Calculated properties

rev-vdW-DF2 predicts that a 2D sheet of trigonal CrSbS<sub>3</sub> (space group P3m1) (1L) has a theoretical energy band gap of 0.00 eV. In experiments on bulk CrSbS3 (Pnma), the band gap is 0.9 eV (resistivity against temperature).
DFT-PBE gives a 2D sheet of monoclinic VTaTe<sub>4</sub> (space group P2/m) (1L) a theoretical energy band gap of 0.00 eV.
PBE0@PBE predicts that a hexagonal GeO<sub>2</sub>(0001) slab (7.6 Å thick film) has a theoretical energy band gap of 5.19 eV. Measurements on bulk GeO2 (hexagonal, quartz type, P3121) find a band gap of 6.6 eV.
DFT-PBE gives a rhombohedral ordered In<sub>0.6</sub>Ga<sub>0.4</sub>P<sub>0.8</sub>As<sub>0.2</sub>(11-20) slab (space group R3m) (4.1 Å thick film) a theoretical energy band gap of 1.82 eV.